First-principles data

monoclinic KAuI4 in P2_1/c, no. 14 was studied in HSE06, where its calculated Eg equals 0.88 eV.
HfOs in Pm-3m was studied in r2SCAN, where its partial DOS of Hf 5d states at EF per eV and Hf atom equals 0.12 and its partial DOS of Os 5d states at EF per eV and Os atom equals 0.059.
Within r2SCAN, CuIn4 in P4/mmm is found to have a Bader partial charge averaged over Cu sites of -0.44 e and a Bader partial charge averaged over In sites of 0.11 e.
Within r2SCAN+U, triclinic CuCrF6 in P-1, no. 2 is found to have a number of 3d electrons per copper atom in filled states of 9.0, a VBM-referenced center of mass of the occupied Cu 3d partial DOS of -3.13 eV, a number of 3d electrons per chromium atom in filled states of 3.6, a VBM-referenced center of mass of the occupied Cr 3d partial DOS of -3.38 eV, a number of 2p electrons per fluorine atom in filled states of 5.6 and a VBM-referenced center of mass of the occupied F 2p partial DOS of -3.32 eV.
Within r2SCAN, cubic NbMnRuAl in F-43m, no. 216 is found to have a number of 4d electrons per niobium atom in filled states of 4.3, a centroid of the occupied Nb 4d PDOS (EF = 0) of -2.85 eV, a number of 3d electrons per manganese atom in filled states of 5.7, a centroid of the occupied Mn 3d PDOS (EF = 0) of -2.77 eV, a number of 4d electrons per ruthenium atom in filled states of 7.4 and a centroid of the occupied Ru 4d PDOS (EF = 0) of -2.93 eV.
orthorhombic Sc3Ag4Ge4 in Immm, no. 71 was studied in r2SCAN, where its density of states at the Fermi energy equals 0.26 per eV per atom.
Within r2SCAN, hexagonal Hf3Ti3NiSb2 in P-62m, no. 189 is found to have a shortest Hf–Ni distance of 2.54 angstrom and a shortest Ti–Sb distance of 2.90 angstrom.
hexagonal YbMgGa4 in P-6m2, no. 187 was studied in r2SCAN, where its Bader partial charge averaged over Yb sites equals 1.29 e, its Bader partial charge averaged over Mg sites equals 1.57 e and its Bader partial charge averaged over Ga sites equals -0.72 e.
α′-FeCo was studied in r2SCAN, where its Drude plasma frequency equals 7.20 eV, its √⟨v_F²⟩ equals 8.50 ×10⁵ m/s, its ρ0 × λ equals 9.63 ×10⁻¹⁶ Ω m² and its current spin polarization equals 81 %.
monoclinic SrAg2GeSe2S2 in C2, no. 5 was studied in r2SCAN, where its m*_DOS (electrons) equals 0.28 m_e, its conduction-band effective DOS at 300 K equals 3.8e+18 cm^-3, its energy distance from the lowest conduction band to the next equals 1.52 eV, its mh* equals 0.41 m_e, its valence-band density-of-states effective mass equals 0.44 m_e and its VB effective density of states at 300 K equals 7.3e+18 cm^-3.
Within r2SCAN+U, CsCuAsO4 in C2/m is found to have a number of 5p electrons per cesium atom in filled states of 6.0, a VBM-referenced center of mass of the occupied Cs 5p partial DOS of -6.26 eV, a number of 3d electrons per copper atom in filled states of 9.2, a VBM-referenced center of mass of the occupied Cu 3d partial DOS of -3.29 eV, a number of 4s electrons per arsenic atom in filled states of 0.5 and a VBM-referenced center of mass of the occupied As 4s partial DOS of -8.44 eV.
trigonal Nb2Se3 in P3m1, no. 156 was studied in HSE06, where its calculated Eg equals 0.00 eV. When Nb2Se3 (P21/m) is measured, the band gap is 0 eV (a metal, no gap).
Within r2SCAN+rVV10, rhombohedral K4AgPu3Se8 in R-3m, no. 166 is found to have a centroid of the occupied Pu 5f PDOS (EF = 0) of -1.43 eV, a number of 4p electrons per selenium atom in filled states of 4.7 and a centroid of the occupied Se 4p PDOS (EF = 0) of -2.22 eV.
Within r2SCAN+SOC, monoclinic Cs4AgAuAs2 in C2/m, no. 12 is found to have a spin splitting of the valence band of 0.00 meV, a linear-in-k valence-band spin-splitting parameter of 0.00 eV Å, a CB spin splitting of 0.00 meV and a coefficient α of the linear-in-k spin splitting in the conduction band of 0.00 eV Å.
Within r2SCAN+rVV10, orthorhombic Li(NH3)BH4 in Pnma, no. 62 is found to have a shortest N–H distance of 1.02 angstrom, a shortest B–H distance of 1.22 angstrom and a shortest Li–H distance of 1.96 angstrom.
orthorhombic Hf3MnB7 in Cmcm, no. 63 was studied in r2SCAN+SOC, where its local orbital moment on Mn for spin quantisation along the a axis equals 0.068 Bohr magnetons and its μ_orb of Mn (spins ∥ b) equals 0.035 Bohr magnetons.
Within r2SCAN, monoclinic Ti4Mo2In3C3 in C2/c, no. 15 is found to have a number of 3d electrons per titanium atom in filled states of 2.8, a centroid of the occupied Ti 3d PDOS (EF = 0) of -2.56 eV, a number of 4d electrons per molybdenum atom in filled states of 5.1, a centroid of the occupied Mo 4d PDOS (EF = 0) of -3.22 eV, a number of 5s electrons per indium atom in filled states of 1.1 and a centroid of the occupied In 5s PDOS (EF = 0) of -5.93 eV.
Within r2SCAN, tetragonal Al8Si in I4/mmm, no. 139 is found to have a Drude plasma frequency of 10.59 eV, a √⟨v_F²⟩ of 13.5 ×10⁵ m/s, a ρ0 × λ of 6.30 ×10⁻¹⁶ Ω m², a minimum plasma frequency of 10.53 eV, a maximum plasma frequency of 10.62 eV and a resistivity scaling figure of merit ρλ for the best axis of 6.30 ×10⁻¹⁶ Ω m².
Within r2SCAN, tetragonal Nb5Fe4Si4 in I4/m, no. 87 is found to have a Vzz at the Fe nucleus of -0.85 ×10²¹ V/m², a (Vxx − Vyy)/Vzz at the Fe site of 0.81, a Vzz at the Si nucleus of -0.73 ×10²¹ V/m² and a (Vxx − Vyy)/Vzz at the Si site of 0.10.
Within r2SCAN, rhombohedral YMgNi4Sn2 in R-3m, no. 166 is found to have a Vzz at the Sn nucleus of 10.2 ×10²¹ V/m² and a (Vxx − Vyy)/Vzz at the Sn site of 0.00.
LaNiZn2Al in Imm2 was studied in r2SCAN, where its reflectivity at 450 nm equals 56 %, its reflectivity at 550 nm equals 53 %, its reflectivity at 633 nm equals 55 % and its reflectivity at 650 nm equals 56 %.
Within r2SCAN, tetragonal Sr2ZrF8 in I-42m, no. 121 is found to have a heat of formation of -4.13 eV per atom.
Within r2SCAN, tetragonal CaLaIn6 in P4/mmm, no. 123 is found to have a heat of formation of -0.49 eV per atom.
HfZrSi in Ima2 was studied in r2SCAN, where its stiffness matrix element C11 equals 270 GPa, its stiffness matrix element C12 equals 76.8 GPa, its stiffness matrix element C13 equals 77.0 GPa, its stiffness matrix element C22 equals 258 GPa, its stiffness matrix element C23 equals 82.4 GPa and its stiffness matrix element C33 equals 258 GPa.